DFT results

1. potassium cyanide [Cc], 0.5 GPa: DD-PBE0 energy at which optical absorption first reaches 10 per micrometre 10.70 eV, reflectivity at 589 nm 3.047 %, refractive index n (λ = 589 nm) 1.423, absorption index k at 589 nm 0.000, refractive index n (λ = 193 nm) 1.492, absorption index k at 193 nm 0.000; vs experiment: KCN (Fm-3m) at ambient pressure: refractive index = 1.41 (single crystal, at 589 nm, 298 K)
2. calcium oxide [P63/mmc]: HSE06 hybrid DFT energy at which optical absorption first reaches 10 per micrometre 5.615 eV, reflectivity at 589 nm 9.008 %, refractive index n (λ = 589 nm) 1.858, absorption index k at 589 nm 0.000, refractive index n (λ = 193 nm) 2.259, absorption index k at 193 nm 0.280; vs experiment: CaO (cubic, Fm-3m): refractive index = 1.838 (at 589 nm, 298 K)
3. AgCaLaSe3 [P21/m]: HSE06 hybrid DFT energy at which optical absorption first reaches 10 per micrometre 3.174 eV, reflectivity at 589 nm 22.20 %, refractive index n (λ = 589 nm) 2.782, absorption index k at 589 nm 0.011, refractive index n (λ = 193 nm) 2.208, absorption index k at 193 nm 1.738
4. Mg2PbZnTe4 [Pm], +1% uniaxial strain along [100]: r2SCAN meta-GGA energy at which optical absorption first reaches 10 per micrometre 2.247 eV, reflectivity at 589 nm 30.71 %, refractive index n (λ = 589 nm) 3.458, absorption index k at 589 nm 0.297, refractive index n (λ = 193 nm) 1.513, absorption index k at 193 nm 2.156
5. calcium hexafluorotitanate [R-3]: r2SCAN meta-GGA energy at which optical absorption first reaches 10 per micrometre 5.744 eV, reflectivity at 589 nm 4.679 %, refractive index n (λ = 589 nm) 1.552, absorption index k at 589 nm 0.000, refractive index n (λ = 193 nm) 1.177, absorption index k at 193 nm 1.402
6. B20 iron monosilicide: DFT-LDA energy at which optical absorption first reaches 10 per micrometre 0.239 eV
7. Cl3Ge [R-3], 3 GPa: GW (G0W0 from HSE06) energy at which optical absorption first reaches 10 per micrometre 6.905 eV, absorption index k at 589 nm 0.000
8. AgCaSb [Pnma], +1% (001) biaxial strain: ωB97X energy at which optical absorption first reaches 10 per micrometre 5.297 eV, reflectivity at 589 nm 20.39 %, refractive index n (λ = 589 nm) 2.647, absorption index k at 589 nm 0.000, refractive index n (λ = 193 nm) 4.310, absorption index k at 193 nm 1.679
9. Ba2CdF2Se2 [P-4m2]: HSE06 hybrid DFT energy at which optical absorption first reaches 10 per micrometre 3.888 eV, reflectivity at 589 nm 13.89 %, refractive index n (λ = 589 nm) 2.188, absorption index k at 589 nm 0.000, refractive index n (λ = 193 nm) 2.210, absorption index k at 193 nm 1.539
10. ordered Tl2Cd0.5Hg0.5SiSe4 [P-42m]: SOGGA11-X energy at which optical absorption first reaches 10 per micrometre 3.692 eV, reflectivity at 589 nm 20.56 %, refractive index n (λ = 589 nm) 2.659, refractive index n (λ = 193 nm) 2.754, absorption index k at 193 nm 2.009
11. ordered PbZr0.5Ti0.5O3 [P4/mmm]: TASK energy at which optical absorption first reaches 10 per micrometre 4.028 eV, reflectivity at 589 nm 17.86 %, refractive index n (λ = 589 nm) 2.464, absorption index k at 589 nm 0.000, refractive index n (λ = 193 nm) 2.282, absorption index k at 193 nm 1.576; vs experiment: PbZr0.5Ti0.5O3 (alloy, P4mm): refractive index = 2.54 (film, ellipsometry at 633 nm)
12. F6IRb [R-3m]: HSE06 hybrid DFT energy at which optical absorption first reaches 10 per micrometre 4.984 eV, reflectivity at 589 nm 6.245 %, refractive index n (λ = 589 nm) 1.666, absorption index k at 589 nm 0.000, refractive index n (λ = 193 nm) 1.002, absorption index k at 193 nm 0.088